Simulation summary

Compound  Symmetry  System  Method  Remark  Result  experimental value
(110)-oriented TaW2Mo4 surface  I4mm  film thickness 8.9 Å  r2SCAN meta-GGA  -  specific surface energy 3.19 J/m^2  -
In6SnP4As2Sb  C2  closely spaced dopants  BEEF-vdW  doubtful: it includes the strain energy of another functional's geometry  pair interaction energy (negative = attractive) -0.036 eV  -
TlTaF6  Fm-3m  -  SevenNet-l3i5 (machine-learned potential)  -  wavenumber of the lowest-lying optical phonon at the Brillouin zone centre (negative if imaginary) -31.17 cm-1  -
Sc2Pt4AlGe  Amm2  V(Pt)^{×} defect (next to 1 Al, 2 Ge, 4 Pt and 4 Sc), simulation box of 24 atoms  TM  -  density of states within about 0.4 eV of the Fermi energy 0.356 states/eV per atom  -
(11-20)-oriented Ba2Zn2O2SeTe surface  P3m1  film thickness 6.3 Å  r2SCAN meta-GGA  -  E_vac − E_CBM 1.89 eV  -
(10-10)-oriented Mn2Ga2Ge surface  P-3m1  film thickness 3.5 Å  PBEsol+DMFT  -  calculated energy band gap 0.00 eV  -
CsLu2Br7  Cmmm  -  mBEEF  -  calculated energy band gap 3.79 eV  -
Nb2PtAl3  P63/mmc  (10-10) surface, 4.5 Å film  HSE06 hybrid DFT  -  calculated energy band gap 0.00 eV  -
Ta6C3N  R3  Ge(C) defect (site 3 of 3), 1/12 substitution  r2SCAN meta-GGA  -  substitution energy 4.47 eV  -
MnFePt6Ni  Fmm2  -  HSE06 hybrid DFT  -  calculated energy band gap 0.00 eV  -
Co2PtNi3  Amm2  -  DFT (PBEsol)  -  wavenumber of the lowest-lying optical phonon at the Brillouin zone centre (negative if imaginary) 92.39 cm-1  -
As3Se2  R-3m  Pb(As) defect (3-fold site), 1/21 substitution  HISS  -  density of states within about 0.4 eV of the Fermi energy 0.227 states/eV per atom  -
(100)-oriented MnGaGe surface  I4/mmm  film thickness 7.8 Å  HSE12s  -  magnetic moment 1.38 μB/atom  -
AgCu5  P4/mmm  -  BEEF-vdW  doubtful: it includes the strain energy of another functional's geometry  E_form 0.08 eV/atom  -
CaLaRh4In2  P-6m2  V(Ca)^{×} defect, simulation box of 32 atoms  DFT (PBEsol)  -  density of states within about 0.4 eV of the Fermi energy 0.780 states/eV per atom  -
Ba2OsInO6  Fm-3m  V(O)^{×} defect, simulation box of 40 atoms  GAM  not the ground state  net magnetic moment of the simulation cell (spin only) 12 Bohr magnetons; maximum site-projected spin moment 2.023 Bohr magnetons  -
(100)-oriented ScNiSn surface  Pnma  film thickness 9.9 Å  DFT (PBEsol)  -  specific surface energy 1.69 J/m^2  -
Sc3Zr  P4/mmm  -  PET-OMat-S (machine-learned potential)  -  E_form 0.04 eV/atom  -
chalcopyrite CdGeAs2  I-42d  Cr(Ge) defect, with 12.5% chromium  HSE06 hybrid DFT  -  calculated largest spacing between adjacent energy levels near the Fermi level 0.501 eV; calculated ε(lowest unoccupied) − ε(highest occupied) 0.501 eV; net magnetic moment of the simulation cell (spin only) 2 Bohr magnetons; maximum site-projected spin moment 3.049 Bohr magnetons  undoped CdGeAs2 (I-42d): band gap 0.53 eV
H-type La2Si2O7  -  V(Si)^{×} defect (site 1 of 4), 44-atom simulation cell, with respect to the elemental phases  r2SCAN meta-GGA  -  energy of formation 12.01 eV  -
ordered Zr0.75Ti0.25N  Cmmm  V(Ti)^{×} defect, 32-atom simulation cell, with respect to the elemental phases  r²SCAN+SOC  -  energy of formation 2.54 eV  -
MgHg2ZnTe4  R3m  (11-20) surface, 6.8 Å film  PET-MAD-S 1.6 (machine-learned potential)  -  specific surface energy 0.28 J/m^2  -
BaMg2Ag4  I4/mmm  -  HSE06 hybrid DFT  -  density of states within about 0.4 eV of the Fermi energy 0.343 states/eV per atom  -
Y2PdCuAl4  Amm2  Ni(Cu) defect, 1/4 substitution  DFT (PBEsol)  -  substitution energy -0.63 eV  -